DFT results

Compound & Symmetry & System & Theory & Remark & Result & experiment \\
\hline
tetragonal Ba$_2$BrInO$_3$ & P4/nmm, no. 129 & - & DD-RSH-CAM & - & calculated widest gap in the density of states around E$_F$ 4.584 eV; calculated E$_{gap}$ (HOMO-LUMO) 4.584 eV & - \\
MgO8Cl2 & P21/c & - & DSH & - & calculated widest gap in the density of states around E$_F$ 11.38 eV; calculated E$_{gap}$ (HOMO-LUMO) 11.38 eV & - \\
mullite-type Bi$_2$Fe$_4$O$_9$ & - & fluorine-for-oxygen substitution (site 3 of 4), site fraction 1/18 & DFT-r2SCAN & not the ground state & calculated widest gap in the density of states around E$_F$ 0.716 eV; calculated E$_{gap}$ (HOMO-LUMO) 0.000 eV & undoped Bi2Fe4O9 (Pbam): band gap 2.1 eV (approximate value) \\
scheelite LuO$_4$V & - & strontium-for-vanadium substitution, site fraction 1/8 & BEEF-vdW & - & calculated widest gap in the density of states around E$_F$ 1.701 eV; calculated E$_{gap}$ (HOMO-LUMO) 0.028 eV & undoped LuO4V (I41/amd): band gap 3.8 eV (single crystal) \\
monoclinic FeO$_3$Rb$_3$ & C2/m, no. 12 & - & vdW-DF-cx & - & calculated widest gap in the density of states around E$_F$ 1.206 eV; calculated E$_{gap}$ (HOMO-LUMO) 1.206 eV & - \\
trigonal As$_6$BiK$_3$Se$_{12}$ & P$\bar{3}$, no. 147 & neutral antisite selenium on the arsenic sublattice, 44-atom supercell & DFT (LDA) & - & calculated widest gap in the density of states around E$_F$ 0.598 eV; calculated E$_{gap}$ (HOMO-LUMO) 0.000 eV & - \\
rhombohedral La$_2$O$_6$PbTi & R3, no. 146 & - & HISS & - & calculated widest gap in the density of states around E$_F$ 4.066 eV; calculated E$_{gap}$ (HOMO-LUMO) 4.066 eV & - \\
monoclinic Cu$_3$GaIn$_2$Se$_6$ & C2, no. 5 & - & HSE12s & - & calculated widest gap in the density of states around E$_F$ 1.200 eV; calculated E$_{gap}$ (HOMO-LUMO) 1.200 eV & - \\
rhombohedral ordered Cd$_{0.5}$Zn$_{0.5}$Se & R3m, no. 160 & - & r2SCANh & - & calculated widest gap in the density of states around E$_F$ 1.740 eV; calculated E$_{gap}$ (HOMO-LUMO) 1.740 eV & Cd0.5Zn0.5Se (alloy, F-43m): band gap 2.1 eV (experimental value quoted from Adachi's 2009 compilation) \\
orthorhombic Ag$_3$PS$_4$ & Pmn2$_1$, no. 31 & niobium-for-silver substitution (site 1 of 2), site fraction 1/12 & DFT-PBEsol & - & calculated widest gap in the density of states around E$_F$ 0.555 eV; calculated E$_{gap}$ (HOMO-LUMO) 0.555 eV & undoped Ag3PS4 (Pmn21): band gap 2.43 eV (powder, diffuse reflectance) \\
tetragonal ordered Sn$_{0.125}$Ge$_{0.875}$ & P$\bar{4}$m2, no. 115 & neutral antisite tin on the germanium sublattice (site 1 of 4), 32-atom supercell & CAM-B3LYP & - & calculated widest gap in the density of states around E$_F$ 2.376 eV; calculated E$_{gap}$ (HOMO-LUMO) 2.376 eV & Sn0.125Ge0.875 (alloy, Fd-3m): band gap 0.49 eV (film, 4 K, photoluminescence peak) \\
rhombohedral Bi$_2$GeTe$_4$ & R$\bar{3}$m, no. 166 & beryllium-for-bismuth substitution, site fraction 1/8 & DFT-HSE06 & - & calculated widest gap in the density of states around E$_F$ 1.015 eV; calculated E$_{gap}$ (HOMO-LUMO) 0.000 eV & undoped Bi2GeTe4 (R-3m): band gap 0.18 eV \\
Hg2OCl & C2/c & - & HISS & - & calculated widest gap in the density of states around E$_F$ 3.290 eV; calculated E$_{gap}$ (HOMO-LUMO) 3.290 eV & - \\
AcCd2BiO6 & R3 & Ag substituting for Cd (site 2 of 2), 1 in 6 & RS-DDH & - & calculated widest gap in the density of states around E$_F$ 1.873 eV; calculated E$_{gap}$ (HOMO-LUMO) 1.461 eV; net μ$_{spin}$ per cell 1 μ_B; maximum local spin moment 0.438 μ_B & - \\
palmierite-type O$_8$Sr$_3$V$_2$ & - & nickel-for-vanadium substitution, site fraction 1/4 & r2SCAN+rVV10 & - & calculated widest gap in the density of states around E$_F$ 1.143 eV & undoped O8Sr3V2 (rhombohedral, R-3m): optical gap 3.85 eV (fundamental absorption boundary, optical absorption) \\
monoclinic S$_3$Ti & P2$_1$/m, no. 11 & chromium-for-sulfur substitution (site 3 of 3), site fraction 1/24 & DD-r2SCANH & - & calculated widest gap in the density of states around E$_F$ 0.878 eV; calculated E$_{gap}$ (HOMO-LUMO) 0.878 eV; net μ$_{spin}$ per cell 4 μ_B; maximum local spin moment 3.193 μ_B & undoped S3Ti (P21/m): optical gap 1.0 eV (rounded literature value) \\
rhombohedral As$_2$Au$_3$K$_3$ & R$\bar{3}$m, no. 166 & neutral arsenic vacancy defect, 32-atom supercell & DFT-PBEsol & - & calculated widest gap in the density of states around E$_F$ 0.788 eV; calculated E$_{gap}$ (HOMO-LUMO) 0.000 eV & - \\
monoclinic O$_5$VY$_2$ & C2/c, no. 15 & - & GW (G0W0 from r2SCAN) & doubtful & calculated widest gap in the density of states around E$_F$ 3.092 eV & - \\
monoclinic Ag$_2$GeRb$_2$S$_4$ & C2/c, no. 15 & selenium-for-sulfur substitution (site 2 of 2), site fraction 1/16 & HSE12 & - & calculated widest gap in the density of states around E$_F$ 3.372 eV; calculated E$_{gap}$ (HOMO-LUMO) 3.372 eV & - \\
rhombohedral BaBiO3 & R-3 & - & DFT-r2SCAN & - & calculated widest gap in the density of states around E$_F$ 0.373 eV; calculated E$_{gap}$ (HOMO-LUMO) 0.373 eV & - \\
wurtzite-derived N$_2$SiZn & - & - & DFT-HSE06 & - & calculated widest gap in the density of states around E$_F$ 4.893 eV; calculated E$_{gap}$ (HOMO-LUMO) 4.893 eV & - \\
triclinic Na$_4$NiO$_6$Te & P$\bar{1}$, no. 2 & neutral sodium vacancy defect (site 1 of 5), 48-atom supercell & DFT-PBEsol & - & calculated widest gap in the density of states around E$_F$ 0.895 eV; calculated E$_{gap}$ (HOMO-LUMO) 0.022 eV & - \\
orthorhombic AlAs$_2$Ga$_3$P$_2$ & Fmm2, no. 42 & silicon-for-phosphorus substitution, site fraction 1/8 & DFT-HSE06 & - & calculated widest gap in the density of states around E$_F$ 1.525 eV; calculated E$_{gap}$ (HOMO-LUMO) 0.000 eV & - \\
orthorhombic O$_3$VY & - & selenium-for-oxygen substitution (5-fold site), site fraction 1/24 & DFT-r2SCAN & - & calculated widest gap in the density of states around E$_F$ 0.394 eV; calculated E$_{gap}$ (HOMO-LUMO) 0.394 eV & undoped O3VY (perovskite, Pnma): band gap 1.7 eV (single crystal, RIXS at O K edge) \\